Calculated properties

crystal  symmetry  theory  result  expt.
full-Heusler Rh2MnGe  -  B3LYP  lattice constant a 6.130 Å  a = 6.04 Å (L2_1 Heusler, X-ray powder diffraction)
chalcopyrite AgGaSe2  I-42d  revTPSS  lattice constant a 6.010 Å; lattice constant c 11.033 Å  a = 5.973, c = 10.88 Å (chalcopyrite)
spinel CdIn2S4  -  PBE+D3  lattice constant a 10.890 Å  a = 10.797 Å
EuGa2Se4  Fddd  PBEsol  lattice constant a 12.686 Å; lattice constant b 20.987 Å; lattice constant c 21.210 Å  a = 12.736, b = 21.336, c = 21.579 Å (diffraction, on the paper's own axes)
clinopyroxene LiCrGe2O6  P21/c  r2SCAN0  lattice constant a 9.459 Å; lattice constant b 8.695 Å; lattice constant c 5.319 Å; cell angle β 103.00 degrees  a = 9.792, b = 8.715, c = 5.335 Å (monoclinic pyroxene, low-temperature, 2 K, neutron powder diffraction, on the paper's own axes)
B2 RuAl  -  r2SCAN+rVV10  lattice constant a 2.976 Å  a = 2.992 Å (quoted from Fleischer et al.)
hcp Re  P63/mmc  PBE+D3  lattice constant a 2.757 Å; lattice constant c 4.455 Å  a = 2.761, c = 4.456 Å (295 K, x-ray diffraction)
KNbO3  Pm-3m  LDA  lattice constant a 3.954 Å  a = 4.007 Å (cubic perovskite)
Rb3Sb2Br9  P-3m1  rev-vdW-DF2  lattice constant a 7.767 Å; lattice constant c 9.643 Å  a = 7.939, c = 9.718 Å (diffraction)
Cs3Nb2AsSe11  Cc  BEEF-vdW  lattice constant a 15.757 Å; lattice constant b 14.415 Å; lattice constant c 10.549 Å; cell angle β 96.76 degrees  -
Gd4GaSbS9  Aea2  r2SCANh  lattice constant a 13.591 Å; lattice constant b 13.990 Å; lattice constant c 14.236 Å  a = 13.573, b = 13.896, c = 14.098 Å (293 K, diffraction, on the paper's own axes)
MnP-type IrSi  Pnma  SCAN  lattice constant a 5.493 Å; lattice constant b 3.273 Å; lattice constant c 6.195 Å  a = 5.546 Å (powder, on the paper's own axes)